Calculated properties

Sc2Ti2O7 (C2/m); rigid-ion Morse (force field); cell volume per atom 13.2 A^3/atom
V5Cu (Cmmm); r²SCAN+rVV10; cell volume per atom 12.9 A^3/atom
rhombohedral GeAs2S2Te2 (R3m, #160); r²SCAN+rVV10; cell volume per atom 24.1 A^3/atom
ZrGa2-type TiAl2; PET-MAD-S 1.6 (machine-learned potential); cell volume per atom 15.7 A^3/atom; vs experiment: volume 16.09 Å³/atom (diffraction)
Heusler TaCo2Al, -0.75% biaxial strain in the (001) plane; r²SCAN+rVV10; cell volume per atom 12.8 A^3/atom
monoclinic V3Ru2Ir (C2/m, #12); DFT-PBEsol; cell volume per atom 13.3 A^3/atom
cubic CaLaAuCu (F-43m, #216); DFT-PBEsol; cell volume per atom 23.3 A^3/atom
Heusler FeCo2In; DFT-PBEsol; cell volume per atom 12.7 A^3/atom; vs experiment: volume 11.67 Å³/atom (diffraction)
rhombohedral strontium carbonate (R3m, #160); rev-vdW-DF2; cell volume per atom 12.8 A^3/atom; vs experiment: SrCO3 (Pnma): volume 12.76 Å³/atom (diffraction)
Mg3BeN2O (P4/mmm); MACE-MPA-0+D3(BJ) (machine-learned potential); cell volume per atom 10.0 A^3/atom
BaRuF6 (R-3m); optPBE-vdW; cell volume per atom 15.0 A^3/atom
rhombohedral AuAlS2 (R-3m, #166), -1% biaxial strain in the (0001) plane; PET-MAD-S 1.6 (machine-learned potential); cell volume per atom 19.1 A^3/atom
chalcopyrite zinc tin diphosphide (I-42d, #122), at 3 GPa; DFT-PBEsol; cell volume per atom 21.4 A^3/atom
cubic red copper oxide (Pn-3m, #224), at 2 GPa; DFT (LDA); cell volume per atom 11.9 A^3/atom; vs experiment: Cu2O (Pn-3m) at ambient pressure: volume 12.97 Å³/atom (diffraction)
trigonal Cu2Ga3 (P-3m1, #164); optB88-vdW; cell volume per atom 16.2 A^3/atom
tetragonal V2Al3 (P4/m, #83); DFT (LDA); cell volume per atom 13.8 A^3/atom
trigonal NbMoGe2 (P3m1, #156); DFT (LDA); cell volume per atom 15.9 A^3/atom
rhombohedral SrCaTe2 (R-3m, #166); DFT-r2SCAN; cell volume per atom 35.1 A^3/atom
orthorhombic SrCaPd2O6 (Amm2, #38); DFT (LDA); cell volume per atom 11.2 A^3/atom
HgZnTe2 (I-42d); Stillinger-Weber (force field); cell volume per atom 30.9 A^3/atom
C54 TiGe2 (Fddd), +1% biaxial strain in the (100) plane; PET-OMat-S (machine-learned potential); cell volume per atom 16.4 A^3/atom; vs experiment: unstrained TiGe2 (Fddd): volume 15.97 Å³/atom (diffraction)
hexagonal TaNbInC (P-6m2, #187); MS0; cell volume per atom 15.5 A^3/atom
tetragonal Zn2STe (I-42d, #122); DFT-r2SCAN; cell volume per atom 23.7 A^3/atom
rhombohedral Ga3AlPAs3 (R3m, #160), -1.2% biaxial strain in the (11-20) plane; DFT-r2SCAN; cell volume per atom 21.8 A^3/atom